Calculated properties

At the r2SCAN meta-GGA level, neutral Vac$_{O}$ (site 2 of 5) in B$_3$Cd$_5$ClO$_9$ (Cm, monoclinic) (36-atom supercell, referenced to the pure elements) shows a ΔE$_f$ of 5.0 eV. At the DFT (PBEsol) level, Cr$_3$MnO$_8$ (Cm, monoclinic) shows an elastic-constant Debye temperature T$_D$ of 617.9 K. At the r2SCAN meta-GGA level, the (100) surface of GaNbZr (I4/mmm, tetragonal) (thickness t = 3.8 Å) shows a density of states N(E) averaged over approximately E$_F$ ± 0.2 eV of 1.300 states/eV per atom. According to HSE06 hybrid DFT, the (110) surface of Pd$_2$VZn (P4/mmm, tetragonal) (thickness t = 3.9 Å) has a density of states N(E) averaged over approximately E$_F$ ± 0.2 eV of 0.661 states/eV per atom. At the r2SCAN meta-GGA level, Nb$_3$Ta$_4$W$_3$ (Amm2, orthorhombic) shows a ΔH$_f$ of 0.0 eV per atom. According to DFT (PBEsol), Mn$_{Co}$ in Co$_2$IrTi$_3$ (P4/mmm, tetragonal) (1 out of 8) has a lattice parameter a of 2.958 Å, a cell parameter along the c axis of 9.152 Å, an average distance from the impurity site to the 8 nearest atoms of 2.542 Å and a relative variation of the volume per atom of -0.063 %. At the DFT (PBEsol) level, GaRh$_6$V (P4/mmm, tetragonal) shows a density of states N(E) averaged over approximately E$_F$ ± 0.4 eV of 0.902 states/eV per atom. At the r2SCAN meta-GGA level, Au$_3$Ga$_2$Pd$_3$ (P-62m, hexagonal) shows a lattice parameter a of 6.994 Å and a cell parameter along the c axis of 2.992 Å. According to BEEF-vdW, the (11-20) surface of Ag$_2$Cu$_7$ (P-31m, trigonal) (thickness t = 9.1 Å) has a vacuum work function of 4.7 eV. At the DFT (PBEsol) level, a (100) slab of CoNi$_4$Pt$_2$ (ca. 8 Å thick, in the ordered crystal's own setting) shows a vacuum work function of 5.2 eV. According to DFT (PBEsol), Co$_{Ni}$ in Ba$_3$NiO$_4$ (R-3c, rhombohedral) (1 out of 4) has a M$_{tot}$ per cell of 9 μ_B and a maximum local spin moment of 2.185 μ_B. According to r2SCAN meta-GGA, the (100) surface of BeTe$_4$Zn$_3$ (I-42m, tetragonal) (thickness t = 11.9 Å) has an electron affinity of 4.4 eV. According to TM, Fe$_{V}$ in paramontroseite vanadium(IV) oxide (1 out of 8) has a density of states N(E) averaged over approximately E$_F$ ± 0.4 eV of 0.400 states/eV per atom, a spin polarization ratio near the Fermi energy of 86.47 %, a M$_{tot}$ per cell of 7 μ_B and a maximum local spin moment of 1.313 μ_B. At the r2SCAN meta-GGA level, the (010) surface of N$_5$TiVZr$_3$ (Imm2, orthorhombic) (thickness t = 8.9 Å) (remark: not the ground state) shows a vacuum work function of 2.3 eV. According to BEEF-vdW, Pb$_{Ga}$ in Ga$_3$GePd$_4$ (R3, rhombohedral) (1 out of 12) has a density of states N(E) averaged over approximately E$_F$ ± 0.4 eV of 0.269 states/eV per atom. At the DFT (PBEsol) level, Pt$_{Fe}$ in L12 Fe$_3$Ga (Pm-3m, cubic) (8.33% Pt doping) shows a density of states N(E) averaged over approximately E$_F$ ± 0.4 eV of 0.674 states/eV per atom, a spin polarization ratio near the Fermi energy of -36.35 %, a M$_{tot}$ per cell of 25.96 μ_B and a maximum local spin moment of 2.440 μ_B. At the HSE06+D3 level, a 2D form of BiSbSe$_2$Te (P2$_1$/m, monoclinic) (layer number N = 1) shows a calculated direct band gap of 1.629 eV. In experiments on bulk BiSbSe2Te (tetradymite solid solution, R-3m), the band gap is 0.3 eV (77 K, scanning tunneling spectroscopy). At the TM level, Ni$_{Ta}$ (site 2 of 2) in 6R-tantalum disulphide (1 out of 8) shows a density of states N(E) averaged over approximately E$_F$ ± 0.4 eV of 0.417 states/eV per atom. At the r2SCAN meta-GGA level, neutral Vac$_{Mn}$ in Co$_2$MnSn (P4/mmm, tetragonal) (32-atom supercell) (remark: doubtful) shows a M$_{tot}$ per cell of 40.85 μ_B. At the SevenNet-0 (machine-learned potential) level, neutral Vac$_{Pt}$ (site 3 of 4) in Pt$_4$S$_2$Se$_5$Te (P3m1, trigonal) (36-atom supercell, referenced to the pure elements) (remark: doubtful: it includes the strain energy of another functional's geometry) shows a ΔE$_f$ of 2.2 eV. At the MS-B86bl level, Al$_{19}$Ga$_3$In$_2$Sb$_{24}$ (P3, trigonal) (long dopant–dopant distance) (remark: doubtful: it includes the strain energy of another functional's geometry) shows a defect–defect interaction energy (negative if attractive) of 0.008 eV. At the r2SCAN meta-GGA level, neutral Vac$_{B}$ in BPd$_4$Pt$_2$ (Fddd, orthorhombic) (28-atom supercell) shows an average outward relaxation of the first-neighbor shell around the defect of -0.086 Å and a maximum atomic displacement in the host lattice of 0.087 Å. According to HSE06 hybrid DFT, the (10-10) surface of HfMnSb$_2$ (P-3m1, trigonal) (thickness t = 6.9 Å) has a vacuum work function of 4.7 eV. At the HSE06 hybrid DFT level, the (100) surface of TaMo (C2/m) (11.9 Å film) (remark: doubtful: it includes the strain energy of another functional's geometry) shows a surface energy σ of 3.2 J m-2. According to DFT (PBEsol), CoFe$_4$GeMn$_6$ (Amm2, orthorhombic) has a volume per atom of 11 Å³/atom. At the HSE06 hybrid DFT level, neutral Vac$_{Si}$ (site 1 of 2) in Ge$_3$Si$_2$Sn (P-4m2, tetragonal) (24-atom supercell, referenced to the pure elements) (remark: doubtful: it includes the strain energy of another functional's geometry) shows a ΔE$_f$ of 3.2 eV. According to PET-OMat-S+D3(BJ) (machine-learned potential), the (10-10) surface of As$_3$Ga$_4$In$_2$Sb$_3$ (P31m, trigonal) (thickness t = 12.7 Å) has a surface energy σ of 0.6 J m-2. At the DFT (PBEsol) level, Cu$_{Co}$ in Heusler AlCo$_2$Nb (25% Cu doping) shows a density of states N(E) averaged over approximately E$_F$ ± 0.4 eV of 0.552 states/eV per atom, a spin polarization ratio near the Fermi energy of -7.45 %, a M$_{tot}$ per cell of 2.267 μ_B and a maximum local spin moment of 1.190 μ_B. According to HISS, a film, in (100) orientation, of CuGa₂AsTe₂ (≈10-Å-thick layer, indices in the ordered crystal's lattice basis) has a calculated direct band gap of 0.649 eV. At the r2SCAN meta-GGA level, Tl substituting for In in Sr2Pt4Zn3In (P-4m2) (1 in 4) shows a density of states N(E) averaged over approximately E$_F$ ± 0.4 eV of 0.342 states/eV per atom. According to HSEsol, the (110) surface of lithium aluminum diselenide (I-42d, tetragonal) (thickness t = 8.3 Å) has a calculated E$_g$ of 3.8 eV. In experiments on bulk LiAlSe2 (Pna21), the band gap is 3.6 eV (powder, optical band gap). According to MS-B86bl, neutral He$_{i}$ in BaMnO$_6$W (P312, trigonal) (27-atom supercell, referenced to the pure elements) (remark: doubtful: it includes the strain energy of another functional's geometry) has a ΔE$_f$ of 0.6 eV.